DFT results

## CaMg₂Sb₂ [P-3m1, No. 164]
PBEsol+D3(BJ)-ATM results
atomic volume: 26.6 Å^3/atom
lab value: volume 28.51 Å³/atom (diffraction)

## CsCl-type MgPd [Pm-3m], +3% uniaxial strain along [001], other dimensions held
LAK results
density of states within about 0.2 eV of the Fermi energy: 0.418 states/eV per atom
uniaxial stress (tension positive): 2.037 GPa

## La₂Co₂AlAs [P4mm, No. 99], ε_biax = +0.5% in the (001) plane
PBEsol results
density of states within about 0.2 eV of the Fermi energy: 0.677 states/eV per atom
spin polarisation of the electronic states near the Fermi level: 16.69 %
maximum site-projected spin moment: 0.622 μB

## TiCoGe [P-62m], +1.5% biaxial strain in the (0001) plane
RPBE results
remark: doubtful: the average over energy may be far from the value at the Fermi level itself, and can even change the other way
density of states within about 0.2 eV of the Fermi energy: 0.821 states/eV per atom
spin polarisation of the electronic states near the Fermi level: 12.32 %

## ordered Sn₀.₂Si₀.₈C [R3m, No. 160]
PW91 results
me*: 0.39 m₀

## CSi₇ [P3m1, No. 156], pressure: 1.5 GPa
PBEsol results
(V − V0)/V0: -1.468 %

## MgNiO₂ [C2/m, No. 12]
PBEsol results
remark: not the ground state
atomic volume: 9.1 Å^3/atom

## ordered Sn₀.₅Si₀.₅O₂ [C2, No. 5]
PBE results
atomic volume: 18.7 Å^3/atom

## GeWO₅ [Amm2, No. 38]
PBE results
crystal density: 6.221 g/cc
average nearest-neighbor distance: 1.877 Å
lattice parameter a: 3.727 Å
cell parameter along the b axis: 3.769 Å
lattice parameter c: 12.79 Å
average nearest-neighbor distance at the 5-coordinate Ge site: 1.913 Å

## TiMoCN [R3m]
r²SCAN+SOC results
density of states within about 0.2 eV of the Fermi energy: 0.371 states/eV per atom
avg. Fermi velocity vF: 5.425 10⁵ m/s

## LaIrSi₃ [I4mm, No. 107]
PBE results
atomic volume: 18.4 Å^3/atom
lab value: volume 18.04 Å³/atom (diffraction)

## MgO [F-43m], on the lattice of ZnO
PBE0 results
calculated energy gap: 5.96 eV
lab value: unstrained MgO (phase not stated): band gap 7.8 eV (bulk value, approximate)

## Hf₂Si₂SeS [P4mm, No. 99]
SCAN results
remark: without LO-TO splitting
ω_max(Γ): 340 cm⁻¹

## SnZnO₂ [P4mm, No. 99]
MACE-MPA-0+D3(BJ) (machine-learned potential) results
min. optical phonon freq. at Γ (imag. as negative): 138.9 cm⁻¹

## CoSb₂Te₄, two-dimensional crystal, strained +0.75% along both in-plane axes
PBE results
average nearest-neighbor distance: 2.857 Å
vertical distance between the top and bottom atoms: 10.38 Å
shortest Sb–neighbor distance in the first coordination shell: 2.971 Å
first-shell Sb bond distance (max.): 3.232 Å

## rutile HfO₂
MACE-MPA-0+D3(BJ) (machine-learned potential) results
bulk modulus K: 218 GPa
lab value: HfO2 (PbCl2 type, Pnma): bulk modulus 340 GPa